At the PBE level, CeC [Fm-3m] (on the lattice of CeN) shows a DOS near EF (about ±0.2 eV) of 0.897 states/eV per atom.
According to HSE06@PBE, SrAl₂ZrO₆ [No. 155] has a theoretical E_gap of 5.54 eV.
At the PBEsol level, HfV₂N₃ [No. 164] (at the lattice parameters of HfZr₂N₃) shows a DOS near EF (about ±0.2 eV) of 0.624 states/eV per atom, a DOS spin polarization near EF of 20.93 %, a largest on-site spin moment of 0.458 μB, an orientationally averaged unscreened plasma frequency of 2.605 eV, an unscreened plasma energy in the basal plane of 2.922 eV and an ωp ∥ c of 1.810 eV.
Measurements on Fe3ZnN (Pm-3m) find a saturation moment per atom of 0.9576 μB (5 K, magnetometry). According to revPBE, antiperovskite Fe₃ZnN has a net spin moment of 1.22 Bohr magnetons per atom.
At the SCAN level, ordered BaHf₀.₅Zr₀.₅O₃ [No. 123] (biaxially strained by -0.8% in the (110) plane) shows an electron band mass of 0.51 mₑ.
According to PBEsol, InSn [No. 194] has an atomic volume of 28.3 Å3/atom.
According to PBE+D3(BJ), Ag₂I₃ [No. 167] has a DOS near EF (about ±0.2 eV) of 1.144 states/eV per atom.
Experimentally, InP (F-43m) has a volume of 25.27 Å³/atom (diffraction). At the PET-OMat-S (machine-learned potential) level, rock-salt InP [No. 225] shows an atomic volume of 21.2 Å3/atom.
Experimentally, Ti2Ni (Fd-3m) at ambient pressure has a volume of 15.11 Å³/atom (diffraction). At the PET-MAD-S 1.6 (machine-learned potential) level, Ti2Ni [Fd-3m] (at 6 GPa) shows an atomic volume of 14.2 Å3/atom.
At the LDA+U level, Ge₃TiO₈ [No. 12] shows a directional harmonic mean hole mass ⟨1/mh*⟩⁻¹ of 1.413 mₑ.
According to PBEsol, ordered AlP₀.₅As₀.₅ [No. 156] (uniaxially strained by -1.6% along [0001]) has a static relative permittivity of 11.1.
At the revPBE level, Ti₂MnOs [No. 225] (at 4.5 gigapascals) shows a net spin moment of 0.10 Bohr magnetons per atom.